First-principles data

monoclinic FeB₂O₄ (Pc, #7); r²SCAN+U; calculated band gap Eg: 3.46 eV
BeGa2S4 (I-4); DFT (r2SCAN); calculated band gap Eg: 3.26 eV
hexagonal CaRh₆As₃Te (P6̄m2, #187); DFT (PBEsol); calculated band gap Eg: 0.00 eV
monoclinic SrSiOS₂ (P2₁/c, #14); hybrid DFT (HSE06); calculated band gap Eg: 5.03 eV
tetragonal Th₂O₂NH (P4̄m2, #115); hybrid DFT (HSE06); calculated band gap Eg: 2.92 eV
KAcF4 (I41/amd); GW (G0W0 from r²SCAN); calculated band gap Eg: 10.44 eV
orthorhombic magnesium chromite (MgCr₂O₄) (Cmcm, #63); r²SCAN+U; calculated band gap Eg: 2.90 eV [measured: MgCr2O4 (Fd-3m): optical gap 1.95 eV (nanostructure, diffuse reflectance)]
trigonal Bi₂Te (P3̄m1, #164); hybrid DFT (HSE06); calculated band gap Eg: 0.00 eV
orthorhombic CsFeO₂ (Ima2, #46); hybrid DFT (HSE06); calculated band gap Eg: 4.82 eV
monoclinic Cs₂PdTeO₅ (C2/m, #12); DFT (r2SCAN); calculated band gap Eg: 1.85 eV
monoclinic Mg₃Fe₃O₈ (C2/m, #12); r²SCAN+U; calculated band gap Eg: 0.00 eV
Li9Al (R-3m); DFT (PBE); calculated band gap Eg: 0.00 eV
rhombohedral CaPb(CO₃)₂ (R3̄, #148); hybrid DFT (HSE06); calculated band gap Eg: 5.67 eV
Na5TlS4 (Pmn21); an optimally tuned hybrid with spin-orbit coupling; calculated band gap Eg: 3.47 eV
triclinic Ba₃Bi₅O₁₂ (P1, #1); DFT (r2SCAN); calculated band gap Eg: 0.00 eV
tetragonal BaRh₂P₂ (I4/mmm, #139); r²SCAN+rVV10; calculated band gap Eg: 0.00 eV [measured: band gap 0 eV (a metal, no gap)]
rhombohedral La₄AsP₃ (R3̄m, #166); r²SCANh; calculated band gap Eg: 0.36 eV
stibnite antimony trisulfide; hybrid DFT (HSE06); calculated band gap Eg: 1.82 eV [measured: band gap 1.71 eV (stibnite, orthorhombic, powder, UV-vis reflectance)]
monoclinic Tl₂Ge₂Se₅ (C2/c, #15); HSEsol; calculated band gap Eg: 2.13 eV [measured: Tl2Ge2Se5 (monoclinic): band gap 2.0 eV]
beta-sodium disulfide (P6₃/mmc, #194); DD-r²SCANH; calculated band gap Eg: 3.45 eV
rhombohedral NaAgPb₂F₆ (R3, #146); hybrid DFT (HSE06); calculated band gap Eg: 4.75 eV
PtGa2I8 (C2/m); hybrid DFT (HSE06); calculated band gap Eg: 2.52 eV
orthorhombic LiCaF₃ (Cmcm, #63); hybrid DFT (HSE06); calculated band gap Eg: 10.26 eV
Hf3N4 (P-43m); DFT (PBE); calculated band gap Eg: 2.20 eV [measured: Hf3N4 (cubic (c-Hf3N4), I-43d): band gap 1.8 eV]
Tl3ScF6 (Fm-3m); hybrid DFT (HSE06); calculated band gap Eg: 4.00 eV
EuGaGe (P-3m1); DFT (r2SCAN); calculated band gap Eg: 0.00 eV
orthorhombic TlBaPO₄ (Pnma, #62); an optimally tuned hybrid with spin-orbit coupling; calculated band gap Eg: 6.05 eV
rhombohedral NaCu₄As₂ (R3̄m, #166); r²SCAN+rVV10; calculated band gap Eg: 0.00 eV
tetragonal UW₄C₄ (I4/m, #87); DFT (PBE); calculated band gap Eg: 0.00 eV
monoclinic TiSnS₃ (P2₁/c, #14); hybrid DFT (HSE06); calculated band gap Eg: 0.17 eV
tetragonal Li₂SrRh₂ (I4/mmm, #139); DFT (r2SCAN); calculated band gap Eg: 0.00 eV
LaRh2As2 (P4/nmm); DFT (r2SCAN); calculated band gap Eg: 0.00 eV [measured: band gap 0 eV (tetragonal CaBe2Ge2-type, metallic, no gap)]